Computed values

We ran SCAN on LaSeH in P-6m2 and found that its formation energy is -1.7 eV per atom. We ran r2SCAN+rVV10 on Al5Ru2Ta in I4/mmm and found that its formation energy is -0.5 eV per atom. When Cu3Ag5 in Amm2 (-0.8% strain applied along the [010] axis) is calculated with r2SCAN, the longest distance from Ag to its first shell of neighbours is 3.200 Å and the mean transverse strain is 0.306 %. We ran HSE06 on HgAu2SiS2Se2 in Fmm2 and found that its computed smallest direct gap is 0.450 eV and its hole mass (harmonic mean over directions) is 0.172 m_e. We ran HSE06 on Y3As2Bi in P-3m1 (P3m1 ordered phase, 33% dissimilar pairs) (remark: doubtful: a label or description may not fit the structure that was computed) and found that its density of states within about 0.4 eV of the Fermi level is 0.122 states/eV per atom. We ran r2SCAN on Ti5Ni4Pt in P4/mmm and found that its density is 8.084 g/cm³, its mean distance to the nearest neighbour is 2.587 Å, its lattice constant a is 2.886 Å, its lattice constant c is 16.50 Å and its mean distance from the Ni site to its first shell of neighbours is 2.665 Å. We ran HSE06 on magnesium metagermanate (MgGeO3) in R3 (-2.4% biaxial strain parallel to (0001)) and found that its computed smallest direct gap is 4.929 eV, its energy relative to the unstrained cell is 16.88 meV/atom and its mean in-plane stress, positive in tension is -11.86 GPa. Experimentally, unstrained MgGeO3 (Pbca) has an optical gap of 5.68 eV (polycrystal, 295 K, diffuse reflectance). When CoVO4 in Cmmm is calculated with LDA, the density of states within about 0.2 eV of the Fermi level is 0.525 states/eV per atom. When SnInCu in P4mm (P = 4 GPa) is calculated with LAK, the density of states within about 0.2 eV of the Fermi level is 0.355 states/eV per atom. We ran HSE06 on Zn5CdS6 in R3 (+1.5% strain applied along the [11-20] axis) and found that its volume is 21 Å³ per atom. We ran optB88-vdW on Sn2ZrS4Se2 in C2/m (+1.5% biaxial strain parallel to (001)) and found that its volume is 25 Å³ per atom. When Y2Si2S7 in C2/m is calculated with PBEsol, the lowest optical phonon at the zone centre (negative if imaginary) is -157.4 cm⁻¹, the mean electronic relative permittivity is 6.346 and the long-wavelength refractive index (mean over directions) is 2.519. We ran WC on CaSr2B6O12 in R-3 (remark: doubtful: it includes the strain energy of another functional's geometry) and found that its formation energy is -2.7 eV per atom. We ran SCAN+rVV10 on PtSnS4 in C2/m and found that its volume is 21 Å³ per atom. We ran PBEsol on Zn3Mg3Se4Te2 in P3m1 (lattice parameters set to Mg3Cd3Se4Te2 values) and found that its elastic constant C13 is 14.24 GPa, its elastic constant C33 is 65.30 GPa, its elastic constant C44 is 15.59 GPa, its Poisson's ratio (Hill average) is 0.250, its longitudinal speed of sound in a polycrystal is 3.687 km/s and its transverse speed of sound in a polycrystal is 2.130 km/s. When Ti2HfS6 in C2/m (lattice parameters set to HfZr2S6 values) is calculated with rev-vdW-DF2, the hole mass (harmonic mean over directions) is 0.726 m_e. We ran HSE06 on bismuth oxytelluride (Bi2O2Te) in I4/mmm (+4.5% [100]/[001] shear strain) and found that its computed smallest direct gap is 1.708 eV, its energy relative to the unstrained cell is 3.477 meV/atom and its shear stress is 1.236 GPa. We ran SevenNet-0 (machine-learned potential) on FeYC2 in Amm2 and found that its lowest optical phonon at the zone centre (negative if imaginary) is 163.8 cm⁻¹. When NiCoBa2Sb2 in P-6m2 is calculated with PBEsol (remark: without LO-TO splitting), the highest zone-center phonon is 225 cm⁻¹. We ran HSE06 on HgPd2MgSr in I-4m2 (lattice parameters set to SrMgPd2Zn values) and found that its computed band gap is 0.0 eV. When SnGeSSe in Pmmn is calculated with PET-OMat-S (machine-learned potential), the formation energy is -0.3 eV per atom. We ran HSE06 on Zn2Pb2SSe3 in R3m and found that its computed band gap is 1.0 eV. When V2FeSi2 in P4/mbm is calculated with OFR2 (remark: doubtful: it includes the strain energy of another functional's geometry), the formation energy is -0.4 eV per atom. We ran LDA on Sn3P4 in P-43m (+1.6% biaxial strain parallel to (111)) and found that its volume is 24 Å³ per atom. We ran HSE06 on MgSn3C4N8 in R-3m and found that its electron effective mass is 0.55 electron masses. When Ni2Fe2Co3Mn in P-4m2 is calculated with PBEsol (remark: not the ground state), the volume is 11 Å³ per atom. We ran LDA (VWN) on Nb15In in Pm-3m and found that its density of states within about 0.4 eV of the Fermi level is 1.128 states/eV per atom. We ran r2SCAN on SnFe2Zr in Fm-3m and found that its hole mass (harmonic mean over directions) is 0.360 m_e, its shear modulus (Hill average) is 115.8 GPa, its Young's modulus (Hill average) is 287.9 GPa, its elastic constant C11 is 340.4 GPa and its elastic constant C12 is 109.7 GPa. We ran SevenNet-0 (machine-learned potential) on Al3Tl2In2Sb7 in R3m and found that its formation energy is -0.1 eV per atom. When MgAt2 in I-42d is calculated with PBEsol, the formation energy is -0.9 eV per atom. We ran HSE06 on WP2 in Cmc21 (+4.5% shear strain between [001] and [100]) and found that its computed band gap is 0.0 eV. When unstrained WP2 (Cmc21) is measured, the band gap is 0 eV (a metal, no gap). When C12H28NiP2Se4 in P21/c (at 3 GPa) is calculated with HSE06 (remark: doubtful), the hole mass (harmonic mean over directions) is 4.425 m_e.